Al₄CO₄ (Cmc2₁) was studied in PET-OMAD-S+D3(BJ) (machine-learned potential), where its volume equals 12 A^3/atom. In the lab, Al4CO4 (Cmc21) shows a volume of 12.46 Å³/atom (diffraction).

Within DFT (LDA), the niobium chromium carbide NbCr₂C₂ (R3̄m) is found to have a volume of 10 A^3/atom.

Within PET-OMat-S (machine-learned potential), Zn₂PBr (I4̄2d) (uniaxial strain ε = -0.5% along [001]) is found to have a volume of 24 A^3/atom.

Within HISS, Mg2HgZn5Te8 (P3m1) is found to have a volume of 30 A^3/atom.

Within r2SCAN+D3(BJ), the indium telluride InTe (P6̄m2) is found to have a volume of 36 A^3/atom. Measurements on InTe (Fm-3m) find a volume of 29.22 Å³/atom (diffraction).

ordered Mg₀.₅Cd₀.₅Se₀.₅Te₀.₅ (R3m) was studied in PET-MAD-S 1.6 (machine-learned potential), where its volume equals 31 A^3/atom.

Within BEEF-vdW, rock-salt SnTe (Fm-3m) (+2% uniaxial strain along [110]) is found to have a volume of 34 A^3/atom. Experiment gives unstrained SnTe (Fm-3m) a volume of 31.45 Å³/atom (diffraction).

Within PET-OMat-S+D3(BJ) (machine-learned potential), Li₂MgGeSe₄ (I4̄) is found to have a volume of 24 A^3/atom.

B3AlPSb3 (R3m) was studied in HSEsol, where its volume equals 18 A^3/atom.

Within DFT-r2SCAN, CaCd₂GeSi (I4mm) is found to have a volume of 22 A^3/atom.

the barium yttrium oxide Ba₃Y₄O₉ (R3) was studied in DFT-PBEsol, where its volume equals 17 A^3/atom.

wurtzite BN (uniaxial strain ε = +2.4% along [11̄00]) was studied in DFT-r2SCAN, where its volume equals 6 A^3/atom. When unstrained BN (F-43m) is measured, the volume is 5.91 Å³/atom (diffraction).